mBEEF gives CaLa2ZrO6 (R3) a volume of 15.2 Å³/atom.

AM05 gives MgCdSe2 (R3m) (remark: doubtful: it includes the strain energy of another functional's geometry) an energy relative to the P-4m2 structure of -0.05 meV/atom.

DFT-r2SCAN predicts that Ir (I4/mmm) has a volume of 14.8 Å³/atom. As measured, Ir (Fm-3m) has a volume of 14.15 Å³/atom (diffraction).

SevenNet-0 (machine-learned potential) gives In6P4SbAs (Cm) ((010) biaxial strain, ε_∥ = +3%, ε_⊥ = 0) a lowest optical phonon at the zone centre (negative if imaginary) of 40.38 cm⁻¹.

DFT-HSE06 predicts that Ca2HfZrSbP3 (Pm) has a volume of 22.7 Å³/atom.

PET-MAD-S 1.6 (machine-learned potential) gives RbNaZn2P2 (P4mm) a lowest optical phonon at the zone centre (negative if imaginary) of 81.95 cm⁻¹.

B3LYP gives Mg3Cd2HgSe6 (P3m1) a calculated band gap of 1.82 eV.

DFT-PBEsol predicts that Y3LuGaB3 (Cm) has an energy of formation of -0.32 eV/atom.

DFT-HSE06 gives HgNi (Pm-3m) (-0.75% biaxial strain parallel to (001)) a lowest optical phonon at the zone centre (negative if imaginary) of 176.2 cm⁻¹.

DFT-PBEsol predicts that Sr3TaVO8 (R3m) (with the lattice vectors of Sr3VAsO8) (remark: without LO-TO splitting) has a top optical phonon of 949 cm-1.

DFT (LDA) gives Hg5MnSe2Te4 (P3m1) (remark: not the ground state) an energy of formation of -0.11 eV/atom.

r²SCAN+D3(BJ) gives Pt3SSe2Te3 (P3m1) (+3% uniaxial strain along [1-100], other dimensions held) a mean distance to the nearest neighbour of 2.588 Å, a shortest distance from Te to its first shell of neighbours of 2.631 Å and a longest distance from Te to its first shell of neighbours of 2.667 Å.

DFT-r2SCAN gives TiCu3 (Pm-3m) (with the lattice vectors of TiPd3) a density of states within about 0.2 eV of the Fermi level of 1.268 states/eV per atom, a mean Fermi velocity of 2.714 10⁵ m/s, a spin polarisation near the Fermi level of 48.79 % and a largest spin moment on one atom of 1.140 μB.

DFT-HSE06 predicts that HfV2C (Cmmm) (remark: doubtful: it includes the strain energy of another functional's geometry) has an energy of formation of -0.45 eV/atom.

HSE06+D3(BJ) gives Hg2SeS (P1) a calculated band gap of 1.93 eV.

DFT-PBEsol gives ZnIn4As4Se (R3m) an energy of formation of -0.26 eV/atom.

r²SCAN+rVV10 predicts that CdTiTeO6 (P312) (remark: doubtful) has a hole mass (harmonic mean over directions) of 1.831 m_e.

B3PW91 predicts that NaBaAs (P4/nmm) has a calculated band gap of 1.55 eV.

mBEEF gives TiNb2Pt (Ama2) an energy of formation of -0.63 eV/atom.

DFT-PBEsol gives Cs2KOI (P4/mmm) (remark: doubtful: the cell and its end members may not have kept one structure) an energy of mixing from K3OI and Cs3OI in the Pm-3m structure of 8.543 meV/atom.

HISS gives Ti2CoIr2CuGa2 (P-4m2) a volume of 13.7 Å³/atom.

PBEsol+DMFT predicts that MoS3 (Imma) has a largest lasting moment of a d shell in the paramagnet of 0.362 μB, a largest instantaneous moment of a d shell of 1.805 μB and a mass enhancement of the quasiparticles of 1.250.

DD-r²SCANH gives Sr4B2O6BrCl (P3m1) a calculated band gap of 6.41 eV.

rev-vdW-DF2 predicts that ZrTaRu2 (P4/mmm) has a volume of 16.5 Å³/atom.